{"compound": "SrNi(PO4)2", "space_group": "#12", "method": "r2SCAN+U", "EFG V_zz (Sr) [×10²¹ V/m²]": -8.84, "asymmetry parameter η of the Sr EFG tensor": 0.12, "magnitude of the Sr quadrupole coupling constant [MHz]": 65.2, "highest nuclear quadrupole resonance frequency of strontium [MHz]": 10.9, "EFG V_zz (Ni) [×10²¹ V/m²]": 1.00, "asymmetry parameter η of the Ni EFG tensor": 0.81}
{"compound": "LaRu4B4", "space_group": "#86", "method": "r2SCAN", "bulk elastic modulus [GPa]": 235}
{"compound": "alpha-TeO2", "space_group": "P41212", "method": "GW (G0W0@r2SCAN)", "computed direct gap E_g^dir [eV]": 4.66, "spectral weight of the quasiparticle peak at the VBM": 0.77, "Z_CBM": 0.81, "computed electronic band gap E_g with SOC included [eV]": 4.50, "computed direct band gap with SOC [eV]": 4.57, "experiment": "smallest direct gap 3.79 eV (alpha-TeO2 (paratellurite), powder, diffuse reflectance spectroscopy), optical gap 3.69 eV (from a Tauc plot for an indirect gap, at room temperature, by diffuse reflectance, on a powder)"}
{"compound": "NiO2", "space_group": "#166", "method": "r2SCAN + SOC", "valence-band spin splitting [meV]": 0.00, "valence-band spin-splitting coefficient α [eV Å]": 0.00, "spin splitting Δ_CB [meV]": 0.00, "spin-splitting parameter α of the conduction band [eV Å]": 0.00}
{"compound": "Mg6FeO8", "space_group": "#225", "method": "r2SCAN+U", "bulk elastic modulus [GPa]": 153}
{"compound": "C20H13BrO5", "space_group": "P-1", "method": "r2SCAN+rVV10", "ΔE_f [eV/atom]": -0.2}
{"compound": "Ba6SrIn2", "space_group": "#12", "method": "r2SCAN", "bulk elastic modulus [GPa]": 12}
{"compound": "Ac4N2Se2S", "space_group": "#12", "method": "r2SCAN+rVV10", "occupation n_4p per Se atom": 4.6, "barycentre of the filled part of the Se 4p band referenced to the valence band edge E_v [eV]": -1.83, "occupation n_3p per S atom": 4.4, "barycentre of the filled part of the S 3p band referenced to the valence band edge E_v [eV]": -2.83}
{"compound": "Sr2CuO2(CO3)", "space_group": "#121", "method": "r2SCAN shifted to the HSE06 gap", "refractive index perpendicular to the c axis at 589 nm": 2.14, "refractive index at 589 nm for light polarized along c": 1.76}
{"compound": "Cs2MgHF3", "space_group": "#71", "method": "r2SCAN + SOC", "band gap E_g including spin-orbit coupling (r2SCAN) [eV]": 4.97}
{"compound": "Ti3MoC3", "space_group": "#63", "method": "r2SCAN", "occupation n_3d per Ti atom": 2.8, "DOS-weighted average of E − E_F over occupied Ti 3d states [eV]": -3.09, "occupation n_4d per Mo atom": 5.0, "DOS-weighted average of E − E_F over occupied Mo 4d states [eV]": -2.70, "occupation n_2p per C atom": 3.3, "DOS-weighted average of E − E_F over occupied C 2p states [eV]": -3.63}
{"compound": "La2Pd5Zn3", "space_group": "#72", "method": "r2SCAN", "real part of the dielectric function at 633 nm": -1.2, "optical dielectric constant (imaginary part, 633 nm)": 16}
{"compound": "NiV2Te2O10", "space_group": "#2", "method": "r2SCAN+U", "stiffness coefficient c11 [GPa]": 141, "stiffness coefficient c12 [GPa]": 35.0, "stiffness coefficient c13 [GPa]": 21.1, "stiffness coefficient c22 [GPa]": 205, "stiffness coefficient c23 [GPa]": 31.3, "stiffness coefficient c33 [GPa]": 117}
{"compound": "FeP4O12", "space_group": "#4", "method": "r2SCAN+U", "conduction-band effective mass along b [m_e]": 7.9}
{"compound": "Rb2CeAc2O6", "space_group": "C2/m", "method": "r2SCAN", "EFG V_zz (Ac) [×10²¹ V/m²]": 54.9, "asymmetry parameter η of the Ac EFG tensor": 0.25}
{"compound": "Ag7Zn2Al2", "space_group": "#44", "method": "r2SCAN", "EFG V_zz (Al) [×10²¹ V/m²]": 1.39, "asymmetry parameter η of the Al EFG tensor": 0.16, "magnitude of the Al quadrupole coupling constant [MHz]": 4.94, "highest nuclear quadrupole resonance frequency of aluminum [MHz]": 1.48}